At the vdW-DF2 level, Nb3Te2 [I4/mmm] (remark: doubtful: it includes the strain energy of another functional's geometry) shows a formation energy from the elements of -0.13 eV/atom.

As measured, MnTe (P63/mmc) has a volume of 25.08 Å³/atom (diffraction). At the MACE-MPA-0 (machine-learned potential) level, zinc-blende MnTe shows a mean atomic volume of 33.1 Å³ per atom.